DFT results

## Y₄AgAl₃ (#47), on the lattice of Sc4AgAl3
HSE06 hybrid DFT results
computed VBM–CBM gap: 0.0 eV

## fluorite-type CoSi₂ (#225), -1% uniaxial strain along [111]
GFN1-xTB (tight binding) results
total energy per atom referenced to zero strain: 0.671 meV/atom
uniaxial stress (tension positive): -1.603 GPa

## Na2SrGeCl6 (R3), on the lattice of Ag2SrGeCl6
DFT (PBEsol) results
lowest zone-center optical phonon frequency (negative if imaginary): 65.21 1/cm
mean electronic dielectric constant ε∞: 3.302
long-wavelength refractive index n∞ averaged over polarisation directions: 1.817
ne − no: 0.004

## CsRbGeF₄Br₂ (#119)
HSE12s results
remark: doubtful
hole eff. mass (directional harmonic avg.): 2.857 m_0

## NaBiTi2O6 (Imm2)
r2SCAN meta-GGA results
remark: doubtful
electron effective mass m*: 0.94 m_0

## Li₄Ag₃AuS₄ (#12)
HSE06 hybrid DFT results
computed VBM–CBM gap: 2.5 eV

## Zr₃Mn₃Co₃Si₂Ge (#44)
MACE-MPA-0 (machine-learned potential) results
speed of sound (shear waves, polycrystal): 2.986 km/s
ΘD (elastic): 415.1 K

## InAs (I4/m)
DFT (PBEsol) results
mean atomic volume: 23 Å^3/atom
expt.: InAs (F-43m): volume = 27.79 Å³/atom (diffraction)

## Ag₂InGaSe₂Te₂ (#5), +2% biaxial strain in the (001) plane
HSE06 hybrid DFT results
remark: without LO-TO splitting
ω_max(Γ): 216 1/cm

## Sc3CuZn3Si2 (P-62m)
DFT (PBEsol) results
remark: without LO-TO splitting
ω_max(Γ): 352 1/cm

## ordered CdSe₀.₂Te₀.₈ (#119)
Stillinger-Weber (force field) results
second-order elastic constant C44: 25.29 GPa
Hill-averaged Poisson ratio: 0.292
longitudinal acoustic velocity (polycrystalline average): 3.538 km/s
speed of sound (shear waves, polycrystal): 1.917 km/s
ΘD (elastic): 199.2 K

## CaSr3S4 (P4/mmm)
DFT (PBEsol) results
mean atomic volume: 26 Å^3/atom

## Pt₂IrSi₃ (#123)
DFT-LDA results
mean atomic volume: 14 Å^3/atom

## W₄Nb₃ (#166), on the lattice of Ta4Nb3
mBEEF results
density of electronic states g(E) within roughly 0.2 eV on either side of the Fermi level: 0.508 states/eV per atom

## Sn₂Te₅ (#12)
PET-MAD-S 1.6 (machine-learned potential) results
mean atomic volume: 37 Å^3/atom

## AlAsO4 (I-4)
r2SCAN meta-GGA results
lowest zone-center optical phonon frequency (negative if imaginary): 140.9 1/cm

## beta-GaN
DFT (PBEsol) results
mean atomic volume: 11 Å^3/atom
expt.: GaN (P63mc): volume = 11.52 Å³/atom (diffraction)

## AlN (#216), -1% uniaxial strain along [110]
TM results
total energy per atom referenced to zero strain: 1.087 meV/atom
uniaxial stress (tension positive): -3.252 GPa

## CuV₂O₆ (#2)
optB86b-vdW results
magnetic moment: 0.1 μ_B/atom

## Cs₂MgI₄ (#139)
PET-OMAD-S (machine-learned potential) results
mean atomic volume: 44 Å^3/atom

## ordered Ga₀.₈Al₀.₂Sb (#82)
PET-OMAD-S (machine-learned potential) results
second-order elastic constant C44: 35.68 GPa
Hill-averaged Poisson ratio: 0.266
Vickers hardness predicted by an empirical model: 4.077 GPa
longitudinal acoustic velocity (polycrystalline average): 3.993 km/s
speed of sound (shear waves, polycrystal): 2.256 km/s
ΘD (elastic): 244.2 K

## Hf₂CSb (#194)
r2SCAN meta-GGA results
lowest zone-center optical phonon frequency (negative if imaginary): 58.86 1/cm

## ordered MgS₀.₂Se₀.₈ (#71)
DFT (PBEsol) results
lowest zone-center optical phonon frequency (negative if imaginary): 89.85 1/cm
mean electronic dielectric constant ε∞: 6.403
direction-averaged lattice contribution to the thermal conductivity at 300 K: 6.298 W/mK
average lattice thermal conductivity of the isotopically pure crystal at 300 K: 6.403 W/mK
long-wavelength refractive index n∞ averaged over polarisation directions: 2.530

## Ir5Pt3 (P4/mmm)
SevenNet-l3i5 (machine-learned potential) results
mean atomic volume: 15 Å^3/atom

## CsRb₂Au₃As₂ (#166)
MS0 results
hole eff. mass (directional harmonic avg.): 0.615 m_0

## Ca₂SnF₈ (#12), on the lattice of Sr2SnF8
MS2 results
computed minimum direct band gap: 5.050 eV

## GaSbO4 (C2/m)
r2SCAN meta-GGA results
ΔEf: -1.7 eV per atom

## Pb₂SiO₄ (#139)
WC results
mean atomic volume: 13 Å^3/atom
expt.: Pb2SiO4 (C2): volume = 16.01 Å³/atom (diffraction)

## Li2Ga2Se3Te (C2), +2% biaxial strain in the (010) plane, other dimensions held
DD-r²SCANH+SOC results
computed minimum direct band gap: 3.171 eV

## RbLuO2 (P63/mmc)
DFT-LDA results
mean electronic dielectric constant ε∞: 3.908
long-wavelength refractive index n∞ averaged over polarisation directions: 1.977
ne − no: -0.101

## RbSnH (#11)
PBEsol+SOC results
ΔEf: -0.2 eV per atom

## RbAgCl2 (P4/nmm)
mBJ results
hole eff. mass (directional harmonic avg.): 2.598 m_0